crystal; symmetry; experiment; method; remark; volume per atom [Å^3/atom]
tetragonal AlBP₂; P4̄m2; -; revPBE+D3; -; 15.8
tetragonal MgHg₂; I4/mmm; volume = 21.60 Å³/atom (diffraction); PBE; -; 22.8
monoclinic In₂Ga₂PSb₃; Cm; -; PBEsol; -; 29.1
rhombohedral GdAgS₂; R3m; GdAgS2 (P21): volume = 22.65 Å³/atom (diffraction); MACE-MPA-0 (machine-learned potential); -; 26.6
cubic strontium dihydride; Fm3̄m; SrH2 (Pnma): volume = 14.93 Å³/atom (293 K, diffraction); PBE; -; 16.8
tetragonal Sr₄Sb₄BiP₃; I4mm; -; PBEsol; -; 29.9
Hf2CN; P4/mmm; -; PBE; -; 12.1
monoclinic BiSb₃Se₃Te₃; Cm; -; PET-MAD-S 1.6+D3(BJ) (machine-learned potential); -; 30.3
monoclinic SnGeSe₂; Pm; -; PET-OMat-S (machine-learned potential); -; 26.6
HfTiMo2S4Te4; P3m1; -; PBE+D3(BJ); -; 21.8
Bi2Sb2Se3Te3; Cm; -; MACE-MPA-0+D3(BJ) (machine-learned potential); -; 30.1
tetragonal barium manganese arsenide; I4/mmm; -; PET-OMat-S (machine-learned potential); not the ground state; 20.2
trigonal Al₅GaN₆; P31m; -; PBEsol; -; 10.6
trigonal Te; P3121; volume = 33.77 Å³/atom (diffraction); PBE; -; 35.1
thenardite (anhydrous sodium sulfate); -; volume = 12.67 Å³/atom (diffraction); PET-MAD-S 1.6 (machine-learned potential); -; 12.4
monoclinic Co₂GeSi; P2₁; -; PET-OMat-S (machine-learned potential); -; 11.7
In2Ga4P3As3; Cm; -; GFN1-xTB (tight binding); -; 23.8
orthorhombic SnPbGeSi; Pmm2; -; PET-OMAD-S (machine-learned potential); -; 28.9
tetragonal dibarium stannate; I4/mmm; volume = 16.17 Å³/atom (diffraction); rigid-ion Morse (force field); -; 16.4
Ag; Fm-3m; volume = 16.87 Å³/atom (diffraction); RPBE; -; 18.6
orthorhombic Hf₂TiCN₂; Imm2; -; PBE; -; 11.4
rhombohedral CaHfO₂F₂; R3m; -; PBEsol; -; 12.1
rhombohedral BaScAlB₂O₇; R3; -; MACE-MPA-0 (machine-learned potential); -; 16.6
Bi2S3; C2/m; Bi2S3 (Pnma): volume = 25.11 Å³/atom (diffraction); PBE+D3(BJ); -; 25.5